With BEEF-vdW, we obtain for InNb4B2P (P-6m2, #187) a volume per atom of 15.5 A^3/atom.
Calculations on InNiRhY (Imm2, #44) with r²SCAN+rVV10 yield a N(E) within ~0.4 eV of EF of 0.665 states/eV per atom.
With PET-MAD-S 1.6 (machine-learned potential), we obtain for Ga3AlSb2As2 (Pmm2) a Debye temperature from elastic constants of 291.5 K.
With HISS+SOC, we obtain for PbHg2ZnS4 (R3m) (on the lattice of CdHg2ZnS4) a calculated lowest direct band-gap energy E_dir of 1.977 eV.
With PET-OMat-S (machine-learned potential), we obtain for WTa2B6 (R-3m, #166) (remark: without LO-TO splitting) a highest phonon wavenumber at q = 0 (without LO–TO splitting) of 819 cm⁻¹.
Calculations on Sn3CdTeSSe2 (Amm2, #38) (at the lattice parameters of CdZn3TeSSe2) with HSE06 yield a N(E) within ~0.2 eV of EF of 0.247 states/eV per atom.
With CAM-B3LYP, we obtain for TiBaO3 (P21/m, #11) a calculated lowest direct band-gap energy E_dir of 8.967 eV. In experiments on TiBaO3 (tetragonal, P4mm), the smallest direct gap is 3.05 eV (single crystal, 298 K, from k^2 extrapolation, optical absorption edge).
Calculations on MgSnCu4 (F-43m) with WC yield a N(E) within ~0.2 eV of EF of 0.149 states/eV per atom.
With HSE06, we obtain for LiO8 (C2, #5) (-2.4% equibiaxial strain in (001)) a calculated VBM–CBM gap of 0.00 eV.
With PBEsol, we obtain for Ti4Si3GeS4 (I-42m, #121) a formation enthalpy of -1.08 eV atom⁻¹.
With rSCAN, we obtain for ZrAuCuIn (F-43m) a formation enthalpy of -0.38 eV atom⁻¹.
Calculations on Al5N4P (I-4m2) with HSE06 (remark: without LO-TO splitting) yield a highest phonon wavenumber at q = 0 (without LO–TO splitting) of 783 cm⁻¹.
With HSE06, we obtain for Pt2VTa (Fmmm, #69) a volume per atom of 15.0 A^3/atom.
Calculations on PtSnS2Se2 (P3m1, #156) with HSE06+D3(BJ) yield a calculated lowest direct band-gap energy E_dir of 1.913 eV.
Calculations on MnNa3H6 (R-3, #148) (-2.4% equibiaxial strain in (11-20)) with HSEsol yield a highest spin moment of any atom of 1.712 μB, a strain energy of 2.921 meV/atom and a ⟨σ∥⟩ (tension positive) of -1.765 GPa.
With PBEsol, we obtain for ZnInScSe3 (Cmcm, #63) ((010) biaxial strain, ε∥ = +2%, ε⊥ = 0) (remark: without LO-TO splitting) a highest phonon wavenumber at q = 0 (without LO–TO splitting) of 251 cm⁻¹.
With BLYP, we obtain for Cu2RuW (Cmcm, #63) a N(E) within ~0.2 eV of EF of 0.639 states/eV per atom.
Calculations on TiTaSi3C5 (P3m1) with r2SCAN yield a formation enthalpy of -0.14 eV atom⁻¹.
Calculations on Ti2Se (P63/mmc) (-1.2% biaxial strain in the (0001) plane) with r2SCAN yield a unit cell dimension a of 3.244 Å, a c lattice constant of 11.36 Å, a density ρ of 5.608 g/cm^3, a mean nearest-neighbour distance of 2.587 Å, a min. Ti–1NN distance of 2.587 Å and a longest Ti bond length in the first coordination shell of 2.819 Å.
With HSE06, we obtain for Zn3SSeTe (Cm) (+2.25% shear strain between [001] and [010]) a calculated VBM–CBM gap of 2.12 eV.
Calculations on AuRbSeSO8 (P1, #1) with r2SCAN yield a low-frequency dielectric constant of 6.4.
With PET-MAD-S 1.6 (machine-learned potential), we obtain for BaGeS2 (Pm, #6) (remark: without LO-TO splitting) a highest phonon wavenumber at q = 0 (without LO–TO splitting) of 344 cm⁻¹.
With sX-LDA, we obtain for GeSi5 (Imm2, #44) (uniaxial [001] strain of +3%) a calculated VBM–CBM gap of 0.59 eV.
With PBEsol+SOC, we obtain for V3N (P6322, #182) (at the lattice parameters of Fe3N) a N(E) within ~0.2 eV of EF of 1.123 states/eV per atom.
With MS0, we obtain for HfSrF6 (R-3m, #166) a ΔE relative to Fm-3m of 54.13 meV/atom.
With r²SCAN+D3(BJ), we obtain for Ag2CuSr3As3 (R32, #155) a formation enthalpy of -0.90 eV atom⁻¹.
With LDA, we obtain for KICl2 (R-3m, #166) a volume per atom of 28.4 A^3/atom. As measured, KICl2 (P21/c) has a volume of 33.47 Å³/atom (diffraction).
With LC-ωPBE, we obtain for CuSiO3 (Pmma, #51) (uniaxial [010] strain of -3%) (remark: not the ground state) a highest spin moment of any atom of 0.766 μB.
With r²SCAN+D3(BJ), we obtain for Hf3Se2 (I4/mmm, #139) (uniaxial [110] strain of +0.5%) a unit cell dimension a of 3.544 Å, a c lattice constant of 16.77 Å, a density ρ of 10.93 g/cm^3, a mean nearest-neighbour distance of 2.735 Å, a min. Se–1NN distance of 2.707 Å and a longest Se bond length in the first coordination shell of 2.845 Å.
With HSE06, we obtain for Sr2WO5 (C2/c) (+2.4% biaxial strain in the (001) plane, other dimensions held) a mean nearest-neighbour distance of 2.069 Å, a min. W–1NN distance of 1.916 Å and a longest W bond length in the first coordination shell of 1.932 Å.
Calculations on Hg2MgS3 (P3m1, #156) with r2SCAN yield a hole effective mass mh* harmonically averaged over directions of 0.232 mₑ.
With PET-OMAD-S (machine-learned potential), we obtain for Cu2TeS (Cmc21, #36) a softest optical mode frequency at q = 0 (negative if unstable) of 43.21 cm⁻¹.